Simulation summary

formula  symmetry  system  method  remark  result  experiment
nickel iron antimonide (NiFeSb)  R3m, no. 160  neutral V_Fe center, periodic cell with 24 atoms  BLYP  doubtful: the moment doesn't fit the electron count, so bands are partly filled on this k-mesh  computed energy separation between the highest filled and lowest empty states 0.000 eV  -
molybdenum chromium nitride (Mo3CrN4)  P-6m2, no. 187  (11-20) face, 5.6-Å-thick slab  DFT (LDA)  doubtful  work function φ 4.68 eV  -
scandium indium aluminum nitride (Sc4In2AlN7)  R3m, no. 160  neutral In_Sc center (site 2 of 4), pure-element reservoirs, 42-atom supercell  DFT-PBE  -  formation energy 4.60 eV  -
divanadium hydride (V2H)  I4_1/amd, no. 141  neutral Vac_H center, periodic cell with 24 atoms  DFT-r2SCAN  -  mean outward relaxation of the nearest neighbours around the defect -0.092 Å; largest atomic shift in the host crystal 0.092 Å  -
niobium tungsten sulfide (NbWS4)  Cm, no. 8  atomically thin sheet, 1 monolayer  PBE+D3(BJ)  -  cleaving energy 0.59 J/m^2  -
chalcopyrite-type zinc tin antimonide (110) surface  -  4.4-Å-thick slab  DFT-HSE06  -  ionization potential 5.18 eV  -
CoCuAl intermetallic  F-43m, no. 216  (110) face, 9.7-Å-thick slab  DFT-PBE  -  net magnetic moment μ 0.14 μ_B/atom  -
ordered Hf0.5Zr0.5O2  -  slab model of the (001) surface, approximately 8 Å in thickness, {101}-oriented with respect to the parent tetragonal axes  RPBE  -  computed band gap E_g 3.35 eV  -
Sr2TiNbO6  I4/m  neutral Sr vacancy, 30-atom cell  DFT-PBE  -  mean outward relaxation of the nearest neighbours around the defect 0.048 Å; largest atomic shift in the host crystal 0.215 Å  -
2H-zinc sulphide  -  -  DFT-PBEsol  -  volume per atom 19.2 Å³ per atom  volume = 19.81 Å³/atom (diffraction)
MgZn5O6  P31m  -  rigid-ion Morse (force field)  -  Hill shear modulus 37.51 GPa; E_VRH 103.6 GPa; elastic stiffness c11 205.3 GPa; elastic stiffness c12 135.4 GPa; elastic stiffness c13 117.5 GPa; elastic stiffness c33 167.3 GPa  -
ordered PdSe1.75S0.25  R3, no. 146  -  DFT-PBE  doubtful: the cell and its end members may not have kept one structure  mixing enthalpy with respect to Pa-3 PdSe2 and Pa-3 PdS2 8.902 meV atom⁻¹  -
C54 titanium disilicide (010) surface  -  8.2-Å-thick slab  DFT-PBE  -  work function φ 4.49 eV  TiSi2 (Fddd): work function = 4 eV
tantalum niobium germanide (Ta2NbGe6)  C222, no. 21  (001) face, 20.2-Å-thick slab  DFT-PBEsol  -  computed band gap E_g 0.00 eV  -
RhCo2 intermetallic  Immm, no. 71  (001) face, 11.5-Å-thick slab  DFT-PBEsol  -  net magnetic moment μ 1.42 μ_B/atom  -
PdAu intermetallic  R-3m, no. 166  (11-20) face, 9.9-Å-thick slab  DFT-r2SCAN  doubtful: it includes the strain energy of another functional's geometry  surface energy 1.44 J/m^2  -